Calculated properties

tetragonal MgSiSb₂ (No. 122) was studied in r²SCAN, where its high-frequency dielectric constant ε_∞ (r2SCAN) equals 10.92.
rhombohedral Cu₂CaBa₂Si₂ (No. 166) was studied in rev-vdW-DF2, where its cell volume per atom equals 28.1 Å³ per atom.
triclinic ordered Cu₃Mg₁.₂Cd₀.₈SbO₆ (No. 2) was studied in r2SCAN+rVV10, where its magnetic moment equals 0.00 μ_B/atom.
Within r²SCAN, Hᵢ in NP-SnPdLa is found to have a binding energy of an extra hydrogen atom to the host lattice of 0.29 eV, a ΔV on adding one H atom of 2.1 Å³ and a H-induced change in net cell magnetic moment (one atom added) of 0.00 μB.
Within HSE06, monoclinic Se₃₃S₄ (No. 5) is found to have a calculated smallest valence-to-conduction band separation at the same k-point of 1.68 eV and a calculated fundamental gap including spin–orbit effects of 1.65 eV.
tetragonal AuTa₂Ti (No. 129) was studied in r²SCAN, where its bulk elastic modulus equals 178 GPa.
A (231) slab of orthorhombic Pt₁₁Ge₆ (No. 38) was studied in r²SCAN, where its surface energy per unit area equals 1.25 J m-2.
CuP2O6 (P2/c) was studied in HSE06, where its ΔE_f equals -1.91 eV per atom.
A (0001) slab of trigonal Ag₈Pt₄₂Ni₂₁Mg (No. 156) (slab: large) was studied in RPBE, where its O adsorption energy (RPBE) equals 2.44 eV, its OOH adsorption energy (RPBE) equals 4.36 eV and its RPBE adsorption energy of O relative to that of OOH equals -1.92 eV.
tetragonal Nb₂Tl₃K₈O₆F₉ (No. 139) was studied in HSE06, where its calculated E_g equals 2.71 eV.
Within r²SCAN, cubic V₅₇Te₇ (No. 229) is found to have a ΔE_f of -0.03 eV per atom.
Within r²SCAN, alpha-FeP₄ (No. 14) is found to have a ΔE_f of -0.34 eV per atom.
When ZrGe2 (Cmcm) is measured, the volume is 17.78 Å³/atom (diffraction). Within r²SCAN, orthorhombic ZrGe₂ (No. 70) is found to have a cell volume per atom of 18.1 Å³ per atom.
Within HSE06, Zn2SnO4 (R-3) is found to have a ΔE_f of -1.48 eV per atom.
Within r²SCAN, monoclinic Au₄Pd₄NiTa (No. 12) is found to have a bulk elastic modulus of 177 GPa.
Ca2AlSbO6 (R-3) was studied in r²SCAN, where its cell volume per atom equals 11.1 Å³ per atom.
A (110) slab of B20 CoGe was studied in r²SCAN, where its E_ad of H using r²SCAN equals -0.32 eV, its E_ad of S using r²SCAN equals -1.31 eV and its E_ads(H) − E_ads(S) (r2SCAN) equals 0.99 eV.
The (331) surface of pyrochlore Lu2Ti2O7 (Fd-3m) was studied in r²SCAN, where its surface energy per unit area equals 1.29 J m-2.
Within r²SCAN, orthorhombic Al₄Au₄Co (No. 65) is found to have a magnetic moment of 0.00 μ_B/atom.
Within r²SCAN, monoclinic Ir₂La₃O (No. 15) is found to have a magnetic moment of 0.00 μ_B/atom.
A (103) slab of orthorhombic Zn₂BiLi₃O₆ (No. 70) was studied in r2SCAN+rVV10, where its surface energy per unit area equals 0.97 J m-2.
Within HSE06, monoclinic CdCa₉O₁₀ (No. 12) is found to have a calculated E_g of 4.87 eV.
Within r²SCAN, monoclinic Hf₁₆Ta₂CdGa₄C₁₂Bi₄ (No. 10) is found to have a density of 11.32 g/cc, an energy relative to the most stable decomposition products of 18 meV per atom, a cohesion energy of 6.73 eV per atom and a DOS at the Fermi level of 0.24 per eV per atom.
Within r²SCAN, monoclinic SnNb₈C₆As₄ (No. 10) is found to have a density of 7.03 g/cc, an energy relative to the most stable decomposition products of 157 meV per atom, a cohesion energy of 6.37 eV per atom and a DOS at the Fermi level of 0.55 per eV per atom.
Within r2SCAN+U, FeCr(PO4)2 (C2/m) is found to have a magnetic moment of 0.00 μ_B/atom.
MgPd4Cd3 (I4/mmm) was studied in r²SCAN, where its cell volume per atom equals 16.6 Å³ per atom.
cubic MgTe (No. 225) was studied in r²SCAN, where its high-frequency dielectric constant ε_∞ (r2SCAN) equals 7.50.
rhombohedral BiSb (No. 160) was studied in r2SCAN+D4, where its ΔE_f equals -0.01 eV per atom.
Within r²SCAN, Eu2B2O5 (P21/c) is found to have a ΔE_f of -2.95 eV per atom.
Within r²SCAN, hexagonal W₃Ti₂N₆ (No. 193) is found to have a density of 10.71 g/cc, an energy relative to the most stable decomposition products of -21 meV per atom, a cohesion energy of 6.70 eV per atom and a DOS at the Fermi level of 0.11 per eV per atom.
tetragonal TiFe₂Ba₃O₈ (No. 123) was studied in r2SCAN+U, where its ΔE_f equals -2.71 eV per atom.
hexagonal Na₂Rb (No. 191) was studied in r²SCAN, where its rigidity modulus equals 2 GPa and its Young modulus equals 5 GPa.